First-principles data

| crystal | space group | system | method | average volume per atom [Å³/atom] | experiment |
|---|---|---|---|---|---|
| GaAlNBi | Pmm2 | - | PET-MAD-S 1.6 (machine-learned potential) | 19.4 | - |
| PbSiAs2 | R3m | -1.5% biaxial strain in the (0001) plane | PBE+D3(BJ) | 27.5 | - |
| Cd2SSe | P-6m2 | +1.2% biaxial strain in the (0001) plane | DFT (r2SCAN) | 22.3 | - |
| PbZrO3 (lead(II) zirconate) | P4mm | - | PW91 | 14.9 | PbZrO3 (Pbam): volume 14.25 Å³/atom (300 K, diffraction) |
| VBe12 | I4/mmm | - | DFT-PBEsol | 8.3 | - |
| ordered CdSe0.5Te0.5 | P-4m2 | - | MACE-MPA-0 (machine-learned potential) | 33.3 | - |
| Cu2TlSe2 | I4/mmm | - | PW91 | 21.7 | - |
| CsBr (caesium bromide) | F-43m | - | DFT-PBEsol | 64.6 | - |
| Al2YLaO6 | I-42m | +1% biaxial strain in the (100) plane | r2SCAN+D3(BJ) | 10.6 | - |
| ordered NiGe0.25Si0.75 | R3 | -1.5% biaxial strain in the (0001) plane | MACE-MPA-0 (machine-learned potential) | 11.5 | - |
| Mg2GeSiO6 | R3 | R3 order with 100% unlike pairs | rigid-ion Morse (force field) | 9.2 | - |
| MgBe2P2 | P-3m1 | - | DFT (LDA) | 13.8 | - |
| Nb2TaN3 | P21/m | +2% uniaxial strain along [001] | DFT (r2SCAN) | 10.7 | - |
| Sn3MnTe4 | Pm-3m | - | PET-OMat-S (machine-learned potential) | 31.0 | - |
| MnCo4Fe5 | P4/mmm | - | DFT-PBEsol | 10.9 | - |
| MnP-type iridium monosilicide | Pnma | - | DFT-PBE | 14.4 | volume 13.99 Å³/atom (diffraction) |
| ordered Ba0.5Sr0.5TiO3 | Amm2 | +1% uniaxial strain along [100] | PET-MAD-S 1.6 (machine-learned potential) | 12.5 | - |
| wurtzite magnesium monoxide | P63mc | +1% biaxial strain in the (10-10) plane | DFT-PBE | 12.3 | unstrained MgO (Fm-3m): volume 9.28 Å³/atom (77 K, diffraction) |
| ordered In0.4Ga0.6P0.2As0.8 | R3m | at 6 GPa | PET-MAD-S 1.6+D3(BJ) (machine-learned potential) | 22.3 | - |
| Ni2CoW | F-43m | - | SevenNet-l3i5 (machine-learned potential) | 12.0 | - |
| PbTe (lead monotelluride) | P63/mmc | - | DFT (r2SCAN) | 43.1 | PbTe (Fm-3m): volume 33.36 Å³/atom (120 K, diffraction) |
| Ag2TiZn | Fm-3m | - | DFT (r2SCAN) | 16.1 | - |
| AlRuLa2O6 | I4/m | +1% biaxial strain in the (001) plane | DFT-PBEsol | 11.6 | - |
| Ga7AsSb6 | R3m | - | DFT (r2SCAN) | 28.0 | - |